Calculated properties

We ran PBEsol on Ge2ZrTiO6 [Pmm2] and found that its density is 4.833 g/cm³, its mean distance to the nearest neighbour is 1.948 Å, its lattice constant a is 3.862 Å, its lattice constant b is 7.657 Å, its lattice constant c is 4.420 Å and its mean distance from the Ge site to its 8 nearest neighbours is 2.545 Å.
We ran r2SCAN+D4 on CuGaCl4 [Cmmm] (remark: doubtful: it includes the strain energy of another functional's geometry) and found that its energy of formation is -1.0 eV/atom.
We ran PBE on monoclinic Ga4Al4N7As [Pm, No. 6] (at 3 GPa) and found that its longest distance from As to its first shell of neighbours is 2.310 Å and its change in volume is -1.922 %.
When tetragonal ordered Zr0.5Ti0.5O2 [P-4m2, No. 115] (at 6 GPa) is calculated with PET-MAD-S 1.6 (machine-learned potential) (remark: without LO-TO splitting), the top optical phonon is 706 cm-1. Experimentally, Zr0.5Ti0.5O2 (alloy, Pbcn) at ambient pressure has a highest zone-centre phonon of 799 cm⁻¹ (Raman spectroscopy).
When Te [Pm-3m] is calculated with rSCAN, the volume is 32 Å³/atom. When Te (P3221) is measured, the volume is 33.77 Å³/atom (diffraction).
When cubic BaSrZrNbO6 [F-43m, No. 216] is calculated with PBE, the density of states within about 0.2 eV of the Fermi level is 0.202 states/eV per atom.
When monoclinic HfSnO4 [P21/c, No. 14] (+3% uniaxial strain along [001]) is calculated with PBEsol, the lowest optical phonon at the zone centre (negative if imaginary) is 90.88 cm⁻¹, the mean electronic relative permittivity is 4.618 and the long-wavelength refractive index (mean over directions) is 2.149.
When trigonal ordered NbSe1.5Te0.5 [P3m1, No. 156] (at 4 GPa) is calculated with rev-vdW-DF2, the density of states within about 0.2 eV of the Fermi level is 0.992 states/eV per atom.